With HSE06@PBE, we obtain for orthorhombic CaPb₂Zr₃O₉ (calcium lead zirconium oxide) (No. 38) a computed band gap of 4.42 eV.

With GGA-PBE, we obtain for rock-salt HfN (Fm-3m) (at 2 GPa) a volume of 11.7 Å³ per atom. Experimentally, HfN (Fm-3m) at ambient pressure has a volume of 11.53 Å³/atom (diffraction).

Calculations on orthorhombic YAlS₃ (yttrium aluminum sulfide) (No. 74) with GGA-PBEsol yield a density of 3.628 g/cm³, a mean distance to the nearest neighbour of 2.449 Å, a lattice constant a of 6.419 Å, a lattice constant b of 9.361 Å, a lattice constant c of 6.463 Å and a mean distance from the S site to its 2 nearest neighbours of 2.394 Å.

With AM05, we obtain for trigonal InGaNAs (No. 156) (+3.6% uniaxial strain along [1-100], other dimensions held) a density of states at the Fermi level of 0.286 states/eV per atom, an energy relative to the unstrained cell of 4.905 meV/atom and a uniaxial stress, positive in tension of 2.189 GPa.

With HSE, we obtain for Sn2ZrTiO6 (Pmm2) a computed band gap of 2.33 eV.

With rev-vdW-DF2, we obtain for rhombohedral graphite (C) (R-3m) (-1% biaxial strain in the (0001) plane) a lowest optical phonon at the zone centre (negative if imaginary) of 850.8 cm⁻¹.

With GGA-PBE, we obtain for tetragonal LuTaO₄ (lutetium tantalum oxide) (No. 115) a volume of 11.5 Å³ per atom. Experimentally, LuTaO4 (P2/c) has a volume of 11.92 Å³/atom (diffraction).

Calculations on BaAl4 (I4/mmm) (at 6 GPa) with GGA-PBEsol yield a volume of 21.0 Å³ per atom.

With GGA-PBE, we obtain for rhombohedral ordered GaP₀.₂As₀.₈ (No. 160) (+1% biaxial strain in the (0001) plane, other dimensions held) a computed smallest direct gap of 0.237 eV. Measurements on unstrained GaP0.2As0.8 (alloy, F-43m) find a band gap of 1.65 eV (300 K, direct, electroreflectance).

With GGA-PBEsol, we obtain for tetragonal Fe₆CoPt intermetallic (No. 123) (-0.5% biaxial strain in the (001) plane) a lattice constant a of 4.022 Å, a lattice constant c of 5.804 Å, a density of 10.42 g/cm³, a mean distance to the nearest neighbour of 2.457 Å, a shortest distance from Co to its first shell of neighbours of 2.434 Å and a longest distance from Co to its first shell of neighbours of 2.434 Å.

With GGA-PBEsol, we obtain for TlInS2-III (P63/mmc) (+1% biaxial strain in the (11-20) plane) a lowest optical phonon at the zone centre (negative if imaginary) of 32.72 cm⁻¹.

Calculations on PbBi2Te4 (I-4m2) (at 6 GPa) with GGA-PBEsol yield a volume of 31.2 Å³ per atom.

With GGA-PBE, we obtain for orthorhombic BaFe₄B (barium iron boride) (No. 62) a formation energy of 0.23 eV per atom.

Calculations on HfZrN2 (P4/mmm) (+1% uniaxial strain along [100]) with r²SCAN yield a lattice constant c of 4.548 Å, a density of 10.45 g/cm³, a mean distance to the nearest neighbour of 2.274 Å, a shortest distance from Hf to its first shell of neighbours of 2.274 Å, a longest distance from Hf to its first shell of neighbours of 2.280 Å and a mean transverse strain of -0.281 %.

With r²SCAN, we obtain for a sheet of NbSSe a lowest optical phonon at the zone centre (negative if imaginary) of 159.0 cm⁻¹.

Calculations on trigonal PtCdAl₂ intermetallic (No. 164) with GGA-PBEsol yield a density of states within about 0.2 eV of the Fermi level of 0.517 states/eV per atom and a mean Fermi velocity of 7.337 10⁵ m/s.